{"formula": "Nb2TaN3", "sg": "Immm, no. 71", "case": "under 6 GPa pressure", "xc": "GGA-PBE", "computed E_gap [eV]": 0.00}
{"formula": "InSe", "case": "atomically thin sheet", "xc": "PBEsol+D3(BJ)", "computed E_gap [eV]": 1.86}
{"formula": "In3PAsSb", "sg": "Pm, no. 6", "xc": "HSE", "remark": "doubtful: the step to a band edge, which was taken from another method's bands, may not hold here", "computed E_gap [eV]": 0.00}
{"formula": "V2Sr3O8", "sg": "R-3m, no. 166", "lab value": "band gap 3.75 eV (powder, UV-vis diffuse reflectance)", "xc": "HSE", "computed E_gap [eV]": 5.23}
{"formula": "Sc2YN3", "sg": "P21/m, no. 11", "xc": "GGA-PBEsol", "computed E_gap [eV]": 0.00}
{"formula": "Ga2Al2N3Sb", "sg": "Pm", "case": "on the lattice of Ga2Al2N3As", "xc": "DFT-LDA", "computed E_gap [eV]": 0.00}
{"formula": "NiAsS3", "sg": "C2/m, no. 12", "xc": "r2SCAN+rVV10", "computed E_gap [eV]": 0.00}
{"formula": "TlNaSb2Se4", "sg": "C2/m, no. 12", "case": "+2% strain along the [001] axis, no transverse cell relaxation", "xc": "GLLB-SC", "computed E_gap [eV]": 0.60}
{"formula": "ordered Mg0.5Zn0.5Se", "sg": "P-4m2, no. 115", "xc": "HSE06@PBE", "computed E_gap [eV]": 2.65}
{"formula": "V3NbC4", "sg": "Pm-3m, no. 221", "xc": "r²SCAN", "computed E_gap [eV]": 0.00}
{"formula": "Ba2SnTiO6", "sg": "P4/mmm", "xc": "GW (G0W0@PBE)", "computed E_gap [eV]": 2.94}
{"formula": "ordered In0.25Ga0.75Te", "sg": "P3m1, no. 156", "xc": "PBE+D3(BJ)", "remark": "doubtful: the gap is so narrow that the bands may be crossed or inverted", "computed E_gap [eV]": 0.05}
{"formula": "AlBiO3", "sg": "R-3c, no. 167", "xc": "HSE06@PBE", "computed E_gap [eV]": 3.58}
{"formula": "MgCaAsI", "sg": "Pmm2, no. 25", "case": "+1.5% (001) biaxial strain", "xc": "DFT-LDA", "computed E_gap [eV]": 1.10}
{"formula": "HgO", "sg": "P63mc, no. 186", "lab value": "HgO (Pnma): band gap 2.2 eV", "xc": "HSE", "computed E_gap [eV]": 0.00}
{"formula": "ZnS", "sg": "P63mc, no. 186", "case": "cell parameters taken from ZnSe", "lab value": "unstrained ZnS (phase not stated): band gap 3.6 eV (bulk)", "xc": "GGA-PBEsol", "computed E_gap [eV]": 1.29}